Computed values

According to HISS+SOC, tetragonal ScSbSe (#129) (+1.5% uniaxial strain parallel to [001]) has a DOS near EF (about ±0.2 eV) of 0.334 states/eV per atom, an energy relative to the unstrained structure of 1.765 meV atom⁻¹ and a stress along the uniaxial loading direction (positive for tension) of 1.518 GPa. According to DFT (r2SCAN), γ′-Ni3Al (Pm-3m) (+2% uniaxial strain along [001]) has a net spin moment of 0.2 μB/atom. Measurements on unstrained Ni3Al (L12, Pm-3m) find a saturation moment per atom of 0.0575 μB. At the DFT (PBEsol) level, AgAlTe2 (Pmn21) (+0.8% biaxial strain in the (100) plane) shows a lowest q = 0 optical phonon frequency ν_opt (minus sign if imaginary) of 23.37 cm^-1. At the DFT (r2SCAN) level, trigonal Al₃Au₂ (#164) shows a ρ0λ along c of 13.53 10⁻¹⁶ Ω m². According to DFT (PBEsol), tetragonal GaLiO₂ (#122) has a V/N of 11 A^3/atom. In experiments on GaLiO2 (Pna21), the volume is 10.75 Å³/atom (diffraction). At the PBEsol+SOC level, cubic Co₄AgNb (#216) shows a DOS near EF (about ±0.4 eV) of 1.302 states/eV per atom, a largest local magnetic moment (spin contribution) of 0.813 μB and a highest atom-resolved orbital moment mL in absolute value of 0.059 μB. According to PET-OMat-S (machine-learned potential), rhombohedral HfCdN₂ (#166) ((0001) in-plane biaxial strain of -0.8%) has an energy relative to the unstrained structure of 2.256 meV atom⁻¹ and a direction-averaged in-plane stress σip (positive for tension) of -3.534 GPa. According to DFT (PBEsol), rhombohedral HgCdSeTe (#160) has a crystal density of 6.863 g cm⁻³, a mean nearest-neighbor separation of 2.697 Å, a lattice parameter a of 4.467 Å, a c lattice constant of 21.83 Å and a Hg-site bond length averaged over the 4 nearest neighbours of 2.750 Å. At the PBEsol on HSE06 bands + spin-orbit coupling level, rhombohedral GaScCO (#166) shows a direction-averaged μe at 300 K of 62.41 cm²/(V s), an in-plane (basal) electron mobility at 300 K of 93.59 cm²/(V s), a c-axis electron mobility μn (300 K) of 0.067 cm²/(V s), a direction-averaged hole drift mobility at 300 K of 188.5 cm²/(V s) and an in-plane (ab) hole mobility at 300 K of 280.4 cm²/(V s). At the PET-OMAD-S (machine-learned potential) level, monoclinic ordered Sc₀.₅Ga₀.₅N (#8) (+2% [010] uniaxial strain, lateral dimensions fixed) (remark: without LO-TO splitting) shows a highest phonon wavenumber at q = 0 (without LO–TO splitting) of 672 cm^-1. According to DFT (r2SCAN), monoclinic K₂Te₅ (#12) has a V/N of 38 A^3/atom. At the hybrid DFT (HSE06) level, trigonal MoWNb (#156) shows a V/N of 16 A^3/atom. At the DFT (r2SCAN) level, tetragonal AlInMgSe₄ (#82) (biaxially strained by +1.5% in the (110) plane, cell otherwise fixed) shows a static relative permittivity of 8. At the r2SCAN+D3(BJ)-ATM level, orthorhombic Ga₂AlNAs₂ (#44) (+2.25% uniaxial strain parallel to [100]) (remark: doubtful: the gap is so narrow that the bands may be crossed or inverted) shows a calculated band gap of 0.1 eV. According to PET-OMat-S (machine-learned potential), monoclinic ordered Sn₀.₃₇₅Si₀.₁₂₅Ge₀.₅ (#8) (-1.5% uniaxial strain parallel to [001]) (remark: without LO-TO splitting) has a highest phonon wavenumber at q = 0 (without LO–TO splitting) of 321 cm^-1. According to DFT (PBEsol), MgCdMn4Te6 (P3m1) (remark: not the ground state) has a lowest q = 0 optical phonon frequency ν_opt (minus sign if imaginary) of 18.26 cm^-1. According to DFT (PBEsol), AlNbO4 (I-4m2) (+1% biaxial strain in the (001) plane) (remark: without LO-TO splitting) has a highest phonon wavenumber at q = 0 (without LO–TO splitting) of 672 cm^-1. At the r2SCAN+rVV10 level, Pt8Ga (I4/mmm) shows a calculated band gap of 0.0 eV. At the DFT (PBEsol) level, cubic Al₈Au₃Ni (#221) shows a bulk modulus B0 of 117 GPa. At the GFN1-xTB (tight binding) level, trigonal Si₅C (#156) shows a lowest q = 0 optical phonon frequency ν_opt (minus sign if imaginary) of 95.02 cm^-1. At the DFT (PBEsol) level, Na2InAsI6 (R3) shows a hole eff. mass (directional harmonic avg.) of 0.139 m0, a G_VRH of 5.91 GPa, a Young's modulus (Voigt–Reuss–Hill average) of 15.82 GPa, a C11 of 22.50 GPa and a C12 of 12.01 GPa. According to PET-OMat-S (machine-learned potential), HfTa3Si2 (Fmm2) has a V/N of 17 A^3/atom. According to PET-MAD-S 1.6+D3(BJ) (machine-learned potential), LiGaS2 (P-4m2) has a lowest q = 0 optical phonon frequency ν_opt (minus sign if imaginary) of 121.0 cm^-1, a lattice thermal conductivity (κxx + κyy + κzz)/3 at 300 K of 30.20 W/mK, a lattice thermal conductivity perpendicular to the c axis at 300 K of 37.59 W/mK, a lattice thermal conductivity in the c direction at 300 K of 15.42 W/mK and an average lattice thermal conductivity of the isotopically pure crystal at 300 K of 31.42 W/mK. When LiGaS2 (Pna21) is measured, the thermal conductivity is 8.44 W/(m K) (along a, 296.5 K, laser flash), the thermal conductivity is 9.11 W/(m K) (along b, at 296.7 K, by the laser flash method, on a single crystal) and the thermal conductivity is 10.06 W/(m K) (along c, 296.6 K, laser flash). At the DFT (PBEsol) level, cubic PdMgTe (#216) shows a formation energy from the elements of -0.7 eV atom⁻¹.